Calculated properties

Q: What does PBE give for B-type O3Sc2?
A: The density ρ is 4.06 g cm⁻³, the energy relative to competing phases is 75 meV/atom and the cohesive energy is 6.99 eV atom⁻¹.
Experimentally, it has a density of 4.163 g/cm³ (monoclinic). Experimentally, O3Sc2 (Ia-3) has a cohesive energy of 7.03 eV per atom (with the zero-point motion left in, extrapolated to 0 K, from enthalpies of formation and atomisation).

Task: estimate the PBE result for Rb2CrF6 (P-3m1).
Answer: density ρ 3.65 g cm⁻³ and cohesive energy 4.15 eV atom⁻¹